First-principles data

Task: estimate the SevenNet-l3i5 (machine-learned potential) result for ordered Ta0.5Nb0.5W2.5Mo0.5 (space group R3m) ((0001)-plane biaxial strain: +1.6%).
Answer: average volume per atom 17 Å³ per atom

Q: What does DFT (PBE) give for Li3AgC2O6 (space group C2/m) (at 12 GPa)?
A: The average volume per atom is 9 Å³ per atom.

Q: What does DFT (PBE) give for rhombohedral aluminum carbide ((0001)-plane biaxial strain: +4.5%) (remark: without LO-TO splitting)?
A: The ω_max(Γ) is 855 cm⁻¹.
In experiments on unstrained Al4C3 (R-3m), the highest zone-centre phonon is 864.4 cm⁻¹ (powder, Raman).

Q: What does DFT-LDA give for tetragonal TlSe (space group I4/mcm)?
A: The average volume per atom is 26 Å³ per atom.
Measurements on TlSe (I4/mcm) find a volume of 28.02 Å³/atom (diffraction).

Task: estimate the DFT (r2SCAN) result for ordered Ba0.5Ca0.5ZrO3 (space group P4/mmm) (same cell size and shape as SrCaZr2O6).
Answer: calculated minimum direct band gap 4.141 eV

Task: estimate the DFT (PBE) result for B1 lithium fluoride ((001)-plane biaxial strain: +0.5%).
Answer: density 2.561 g/cc, average nearest-neighbor distance ⟨dNN⟩ 2.021 Å, shortest F nearest-neighbour distance 2.021 Å, longest F–neighbour distance in the first coordination sphere 2.040 Å and perpendicular strain ε⊥ along the (001) normal -0.409 %
Experiment gives unstrained LiF (cubic, Fm-3m) a density of 2.64 g/cm³ (298 K).

Task: estimate the AM05 result for rutile tin dioxide.
Answer: effective mass of electrons 0.14 m₀
Experiment gives SnO2 (P42/mnm) an electron mass of 0.3 m_e (density-of-states).

Q: What does MACE-MPA-0 (machine-learned potential) give for ordered Mg0.75Cd0.125Zn0.125Se (space group C2/m)?
A: The shear modulus (VRH average) is 36.21 GPa, the VRH Young's modulus is 91.03 GPa, the Poisson's ratio from the Hill-averaged bulk and shear moduli is 0.257, the longitudinal sound velocity vl (polycrystalline) is 4.848 km s⁻¹, the transverse elastic wave velocity in the polycrystal is 2.773 km s⁻¹ and the Debye temperature ΘD from the average sound velocity is 332.2 K.

Q: What does HSE06@PBE give for ordered WS0.75SeTe0.25 (space group P3m1) (external pressure of 1 GPa)?
A: The calculated bandgap is 1.0 eV.

Q: What does DFT (PBE) give for ordered InP0.5As0.5 (space group P-4m2) (external pressure of 1 GPa)?
A: The ΔV/V0 is -1.824 %.

Q: What does DFT (PBEsol) give for CoCu (space group P-6m2) (ε = +1.6% along [11-20], all other strain components zero) (remark: doubtful)?
A: The uniaxial stress σ (positive in tension) is 4.849 GPa.

Task: estimate the DFT (PBEsol) result for SnSi3Ge4 (space group Amm2) (+2.4% biaxial strain in the (001) plane).
Answer: strain energy 9.512 meV per atom and direction-averaged in-plane stress σip (positive for tension) 2.748 GPa

Q: What does PBE+D3(BJ) give for HfSnSe4 (space group P-3m1) (same cell size and shape as SnGeSe4)?
A: The average nearest-neighbor distance ⟨dNN⟩ is 2.680 Å and the average nearest-neighbor distance at the 6-coordinate Hf site is 2.668 Å.

Q: What does PET-OMat-S (machine-learned potential) give for ScNbSn4 (space group F222)?
A: The average volume per atom is 22 Å³ per atom.

Q: What does DFT (PBE) give for HfV2O6 (space group C222) (remark: doubtful)?
A: The highest spin magnetic moment among all atomic sites is 0.713 μ_B.

Q: What does GFN1-xTB (tight binding) give for rutile TiO2 (space group P42/mnm) (+1% uniaxial strain along [100])?
A: The strain energy is 0.400 meV per atom and the uniaxial stress σ (positive in tension) is 1.375 GPa.

Q: What does DFT (PBEsol) give for NiAs-type magnesium telluride (+2% equibiaxial strain in (10-10), other strain components zero)?
A: The static relative permittivity is 22.
Measurements on unstrained MgTe (β, wurtzite, P63mc) find a static permittivity of 6.1.

Task: estimate the MACE-MPA-0 (machine-learned potential) result for Ru6Rh7Co (space group P3m1) ((0001)-plane biaxial strain: +2%).
Answer: average volume per atom 14 Å³ per atom

Q: What does DFT (PBEsol) give for a 2D sheet of FePTe3 (remark: doubtful: the gap is so narrow that the bands may be crossed or inverted)?
A: The calculated bandgap is 0.1 eV.

Q: What does PBE+D3(BJ) give for WV3Se7Te (space group P3m1)?
A: The density is 7.046 g/cc, the average nearest-neighbor distance ⟨dNN⟩ is 2.509 Å, the a is 3.314 Å, the lattice parameter c is 25.20 Å and the average nearest-neighbor distance at the 6-coordinate V site is 2.512 Å.

Q: What does PW91 give for ilmenite-type MnNiO3 (ε = +4.5% along [1-100], all other strain components zero) (remark: not the ground state; doubtful)?
A: The effective mass of electrons is 2.33 m₀.

Q: What does r²SCAN+rVV10 give for ZrHf2S4Se2 (space group P3m1) (+1% biaxial strain in the (0001) plane)?
A: The effective mass of electrons is 0.61 m₀.

Task: estimate the MACE-MPA-0 (machine-learned potential) result for copper(II) chloride (space group Fm-3m) (remark: doubtful: it includes the strain energy of another functional's geometry).
Answer: relative energy E_rel (reference: P4/mmm structure) 287.4 meV per atom

Task: estimate the GFN1-xTB (tight binding) result for In6P5N (space group P31m).
Answer: average volume per atom 25 Å³ per atom

Task: estimate the DFT-LDA result for a sheet of MgHgBr4.
Answer: EA 4.9 eV

Task: estimate the DFT (PBE) result for CoNi3Ge2Si2 (space group Pm) (remark: doubtful: it includes the strain energy of another functional's geometry).
Answer: enthalpy of formation -0.4 eV/atom

Task: estimate the DFT (r2SCAN) result for MoAg (space group Pm-3m) (remark: doubtful).
Answer: mean magnitude of the group velocity on the Fermi surface 4.305 10⁵ m/s

Task: estimate the DFT (PBE) result for CSi3 (space group R3m).
Answer: average volume per atom 15 Å³ per atom

Q: What does DFT (PBEsol) give for NdS (space group Fm-3m) (-2% biaxial strain in the (001) plane)?
A: The net magnetization is 1.8 μ_B/atom.

Q: What does PW91 give for ordered Ba0.5Ca0.5TiO3 (space group Pmm2)?
A: The calculated bandgap is 2.1 eV.

Task: estimate the LAK result for Na4RuO4 (space group I4/m).
Answer: effective mass of electrons 5.60 m₀

Task: estimate the PBE+U result for Na4Li2NiO4 (space group P2_1/m).
Answer: calculated gap between occupied and unoccupied bands at the sampled k-points (may overestimate the band gap, reported as 0 below 0.1 eV) 2.07 eV